C12OBr10 (P-1): calculated and measured properties

Volume
- calculated, r2SCAN+rVV10: 20.12 Å³/atom
- experiment: 20.41 Å³/atom (100 K, diffraction)
- experiment: 20.59 Å³/atom (100 K, diffraction)